crystal; symmetry; case; theory; remark; result; experiment
SnCdCu2O4; P-3m1; +1.6% (11-20) biaxial strain; r2SCAN; -; strain perpendicular to the (11-20) plane -1.812 %; -
Zn3CaO4; Fmm2; ordered variant in I-4; r2SCAN; -; atomic volume 13.1 Å³/atom; -
HfGeSi2O8; Immm; -; SevenNet-0 (machine-learned potential); -; bulk modulus B 254 GPa; -
AgMo; Pm-3m; -; LDA; -; formation energy from the elements 0.89 eV per atom; -
aluminum arsenide (AlAs); -; uniaxial [111] strain of -0.75%; MACE-MPA-0 (machine-learned potential); -; lowest zone-centre optic mode frequency (negative when imaginary) 331.0 cm-1; -
tin(IV) chloride (SnCl4); P2/c; -; PBE+D3(BJ); -; calculated band gap 2.32 eV; -
ordered Sn0.5Ge0.5Se2; C2; -; LDA; doubtful; N(E) within ~0.4 eV of E_F 0.283 states/eV per atom; -
copper indium telluride (CuInTe2); P4/mmm; -; PET-OMAD-S (machine-learned potential); -; bulk modulus B 60 GPa; CuInTe2 (I-42d): bulk modulus = 45 GPa (at room temperature)